DFT results

orthorhombic Ti2S3 (titanium sesquisulfide) (Cmc21) was studied in r²SCAN (remark: the magnetic order is undecided), where its largest atom-resolved magnetic moment equals 0.30 Bohr magnetons, its volume magnetization μ0M equals 0.00 T, its spin polarization ratio at the Fermi energy (absolute value) equals 0.0 % and its FM stabilisation energy against the most favourable competing order equals -2 meV per magnetic atom. Within r²SCAN, Cm2Ti2O7 (Fd-3m) is found to have a largest atom-resolved magnetic moment of 6.25 Bohr magnetons, a volume magnetization μ0M of 0.00 T and a FM stabilisation energy against the most favourable competing order of -23 meV per magnetic atom. Within r2SCAN+U, tetragonal MnWO4 (manganese(II) tungstate) (I41md) is found to have a largest atom-resolved magnetic moment of 4.06 Bohr magnetons, a volume magnetization μ0M of 0.00 T and a FM stabilisation energy against the most favourable competing order of -11.7 meV per magnetic atom. When MnWO4 (P2/c) is measured, the ordered moment is 4.6 μB (for Mn, at a low temperature, by neutron powder diffraction, on a polycrystal). Within r2SCAN+rVV10, orthorhombic Mn2NiAl (Pmma) is found to have a largest atom-resolved magnetic moment of 3.58 Bohr magnetons, a volume magnetization μ0M of 0.00 T, a spin polarization ratio at the Fermi energy (absolute value) of 0.0 % and a FM stabilisation energy against the most favourable competing order of -146 meV per magnetic atom. Within r²SCAN, Ru2VSi (Fm-3m) is found to have a largest atom-resolved magnetic moment of 0.94 Bohr magnetons, a volume magnetization μ0M of 0.00 T, a spin polarization ratio at the Fermi energy (absolute value) of 0.0 % and a FM stabilisation energy against the most favourable competing order of -3 meV per magnetic atom. Within GGA-PBEsol, tetragonal NaFeAs (sodium iron arsenide) (P4/nmm) is found to have a largest atom-resolved magnetic moment of 1.21 Bohr magnetons, a volume magnetization μ0M of 0.00 T, a spin polarization ratio at the Fermi energy (absolute value) of 0.0 % and a FM stabilisation energy against the most favourable competing order of -25 meV per magnetic atom. When it is measured, the ordered moment is 0.28 μB (powder, for Fe, 23Na NMR lineshape at low temperature). rhombohedral LiCr(CO3)2 (R-3) was studied in r²SCAN (remark: the magnetic order is undecided), where its largest atom-resolved magnetic moment equals 2.46 Bohr magnetons, its volume magnetization μ0M equals 0.39 T and its FM stabilisation energy against the most favourable competing order equals 0.0 meV per magnetic atom. Within r²SCAN, tetragonal Co2Ni2Be (I4/mmm) is found to have a largest atom-resolved magnetic moment of 1.99 Bohr magnetons, a volume magnetization μ0M of 0.00 T, a spin polarization ratio at the Fermi energy (absolute value) of 0.0 % and a FM stabilisation energy against the most favourable competing order of -12 meV per magnetic atom.